Calculated properties

wurtzite gallium nitride(10-10) slab, 5.5 Å film / HSE06@PBE / electron affinity: 3.51 eV; vs observed: electron affinity = 4.06 eV ((10-10) face, scanning tunnelling spectroscopy in vacuum)
orthorhombic K2Au2GeSe4(010) slab (space group Fddd), 7.0 Å film / DFT-PBE / calculated band gap: 1.81 eV
rock-salt MgS (space group Fm-3m), Sb substituting for S, 1 in 27 / DFT-r2SCAN / net spin moment of the cell: 1 μB / largest spin moment on one atom: 0.261 μB
TaWS4, 2D form / DFT-PBE (remark: doubtful: the cell and its end members may not have kept one structure) / energy of mixing from TaS2 and WS2 as such sheets: 11.86 meV/atom
tetragonal thorium oxysulfide (space group P4/nmm) / DFT-PBEsol / highest zone-centre vibration of the computed cell: 512.2 cm⁻¹
trigonal CrHf2CN2 (space group P3m1), neutral Cr-on-Hf antisite defect (Cr_Hf) (next to 3 C and 3 N), 24-atom cell / BLYP (remark: doubtful) / density of states within about 0.4 eV of the Fermi level: 0.283 states/eV per atom / spin polarisation near the Fermi level: -36.53 % / net spin moment of the cell: 5.981 μB / largest spin moment on one atom: 2.356 μB
CsRbSnCl6 (space group F-43m) / DFT-HSE06 / calculated widest gap near the Fermi level: 3.915 eV / calculated gap between filled and empty levels: 3.915 eV
trigonal ScGe2SbTe5 (space group P3m1), neutral Sc-on-Sb antisite defect (Sc_Sb), 36-atom cell, from the pure elements / DFT-r2SCAN (remark: doubtful: it includes the strain energy of another functional's geometry) / defect formation energy: -3.11 eV
BC2As (space group Pmm2), under +1% of biaxial strain in the (100) plane / DFT-PBEsol / lattice constant a: 2.919 Å / lattice constant b: 2.968 Å / lattice constant c: 4.304 Å
2H delafossite AuAlO2(10-10) slab, 10.2 Å film / HSE06@PBE / calculated smallest direct gap: 2.320 eV
rhombohedral Al4P3As (space group R3m) / DFT-PBE / calculated smallest direct gap: 2.255 eV
Pt2Mo-type VNi2 (space group Immm), (001) surface, 11.3 Å film / DFT-PBEsol / mean distance to the nearest neighbour: 2.474 Å / distance between the film's outermost nuclei: 9.906 Å / shortest distance between two atoms: 2.472 Å
B19 MoIr (space group Pmma), (001) surface, 9.6 Å film / DFT-r2SCAN / work function: 5.06 eV
monoclinic MgHg2Zn3S6 (space group Cm), Cd at the Zn position (Cd_Zn) (site 3 of 3), 1 in 6 / PBEsol+D3 (remark: doubtful: it includes the strain energy of another functional's geometry) / substitution energy: 0.47 eV
orthorhombic Ge2NBr (space group Pmn21), 2D form, 1 layer / DFT (LDA) / energy of formation: -0.28 eV/atom
monoclinic BiSbSeTe2 (space group Pm), 2D form, 2 layers / PBE+D3(BJ) (remark: doubtful) / ionization energy: 4.80 eV
c-silicon / WC / volume: 20.4 Å³/atom; vs observed: volume = 20.02 Å³/atom (298 K, diffraction)
α-germanium selenide (space group Pnma), 2D form, 2 layers / DFT (LDA) / calculated band gap: 0.96 eV; vs observed: GeSe (Pnma): band gap = 1.26 eV (nanostructure, 4 layers, diffuse reflectance)
trigonal MgZnO2(11-20) slab (space group P3m1), 8.2 Å film / DFT-HSE06 / calculated band gap: 3.78 eV; vs observed: Mg0.5Zn0.5O (alloy): band gap = 4.5 eV (film, metastable solid solution)
monoclinic Ge2Si(001) slab (space group C2/c), 16.2 Å film, hydrogen-capped / HSE06@PBE / calculated smallest direct gap: 1.393 eV
skippenite (Bi2Se2Te) (space group R-3m), 2D form, 1 layer / r2SCAN+D4 / ionization energy: 6.16 eV
InAlO3 (space group P63/mmc), (10-10) surface, 11.3 Å film / PBEsol+D3 / ionization energy: 5.71 eV
Sc5AlN6 (space group C2/m), (100) surface, 6.7 Å film / PW91 / electron affinity: 2.84 eV
monoclinic GaAl3N4 (space group Cm) / DFT-PBEsol / volume: 10.7 Å³/atom
w-BN (space group P63mc), (11-20) surface, 10.2 Å film / HSE06@PBE / electron affinity: 2.09 eV; vs observed: BN (cubic, F-43m): electron affinity = -0.3 eV
rhombohedral TaNbCN(11-20) slab (space group R-3m), 6.3 Å film / DFT-PBEsol / surface energy: 3.01 J/m2
Zn6SeTe5 (space group C2), (100) surface, 19.1 Å film / HSE06@PBE / calculated band gap: 2.32 eV
tetragonal YTiSi (space group P4/nmm) / DFT-PBE / calculated band gap: 0.00 eV
Cd2AsBr (space group R3m), sheet, 4 layers / PBE+D3(BJ) / cleavage energy: 0.30 J/m2
monoclinic CoNiSi4 (space group C2/m) / DFT (LDA) / density of states within about 0.4 eV of the Fermi level: 0.203 states/eV per atom
trigonal MgCdZnO3 (space group P3m1) / PBEsol+D3(BJ) (remark: doubtful: it includes the strain energy of another functional's geometry) / energy of mixing from Mg2ZnO3 and Cd2ZnO3 in the P-3m1 structure: 18.62 meV/atom
GeSiN2O (space group P21), (100) surface, 14.4 Å film / DFT-PBEsol / surface energy: 1.74 J/m2